Computed values

According to rev-vdW-DF2, GeSb$_{2}$Se$_{4}$ (space group R3m, no. 160) has a calculated smallest direct gap of 0.318 eV.

At the hybrid DFT (HSE06) level, the KRbAu$_{2}$(110) surface (space group Fm$\bar{3}$m, no. 225) (11.6 Å slab) shows a calculated smallest direct gap of 0.915 eV.

At the PET-MAD-S 1.6 (machine-learned potential) level, the Cd$_{3}$Se$_{2}$S(100) surface (space group Imm2, no. 44) (6.5 Å slab) shows a surface energy of 0.4 J/m2.

At the DFT-PBEsol level, FeTeSe (space group Pmn2$_{1}$, no. 31) (remark: doubtful: it includes the strain energy of another functional's geometry) shows a formation energy of -0.3 eV/atom.

According to PBE+D3, a 2D sheet of 1T-SnSSe (thickness of 3 layers) (remark: doubtful) has an ionization energy of 6.4 eV.

At the DFT-PBE level, SrAg4Au (space group P-6m2) shows a density of states within about 0.4 eV of the Fermi level of 0.372 states/eV per atom and an energy of mixing from SrAg5 and SrAu5 in the P6/mmm structure of -30.72 meV/atom.

In the lab, BN (hexagonal (layered), P63/mmc) shows a smallest direct gap of 6.42 eV (film, 300 K, photocurrent excitation spectroscopy). At the hybrid DFT (HSE06) level, a 2D sheet of BN (space group P$\bar{6}$m2, no. 187) (1 layer thick) shows a calculated smallest direct gap of 6.099 eV.

At the revPBE level, the cubic SrSi$_{2}$(001) surface (8.2 Å slab) (remark: doubtful: it includes the strain energy of another functional's geometry) shows a surface energy of 0.7 J/m2.

At the PBEsol+D3 level, Ga$_{3}$P$_{2}$Sb (space group Imm2, no. 44) shows a volume of 23 Å³/atom.

According to HSE06@PBE, the HfSiC$_{2}$(11$\bar{2}$0) surface (space group P6$_{3}$mc, no. 186) (5.0 Å slab) has an electron affinity of 3.3 eV.

At the DFT-PBE level, a neutral Ga vacancy in CuGaAl (space group F-43m) (24-atom cell) shows a density of states within about 0.4 eV of the Fermi level of 0.308 states/eV per atom.

At the vdW-DF-cx level, HfSnS3Se (space group P3m1) shows a calculated widest gap near the Fermi level of 0.455 eV and a calculated gap between filled and empty levels of 0.455 eV.

At the DFT-PBE level, a 2D sheet of Mo$_{2}$SeS$_{3}$ (space group Cm, no. 8) (1 layer thick) (remark: doubtful) shows an ionization energy of 5.5 eV.

According to revPBE+D3(BJ), Ga$_{2}$NP (space group P3m1, no. 156) has a calculated gap between filled and empty levels of 0.000 eV.

According to TASK, CoNi$_{2}$Cl$_{5}$Br (space group Cm, no. 8) has a largest spin moment on one atom of 2.619 μB.

According to MACE-MPA-0 (machine-learned potential), Cd on the Al site in θ-Al$_{2}$Cu (1 of 16 replaced) has a substitution energy of 0.5 eV.